DFT results

[HSE06 hybrid DFT] Sr2GeAs2 (space group P21/c): computed bandgap = 0.9 eV
[r2SCAN meta-GGA] NpMnRbO6 (space group P312): computed bandgap = 1.0 eV
[r2SCAN meta-GGA] Mn2ScSe3 (space group C2/m): computed bandgap = 0.0 eV
[HSE06 hybrid DFT] Cr2Ca2O7 (space group C2/m): computed bandgap = 2.1 eV
[HSE06 hybrid DFT] C13H12Cl2N2OZn (space group P-1): computed bandgap = 2.9 eV
[HSE06 hybrid DFT] Os2NaCsO8 (space group P-3m1): computed bandgap = 1.6 eV
[HSE06 hybrid DFT] SrGeO3 (strontium germanate) (space group P21/c): computed bandgap = 5.2 eV [measured: SrGeO3 (cubic perovskite, Pm-3m): band gap = 2.8 eV]
[HSE06 hybrid DFT] C15H13Cl3N3NdO (space group P-1) (remark: 4f levels left out): computed bandgap = 3.5 eV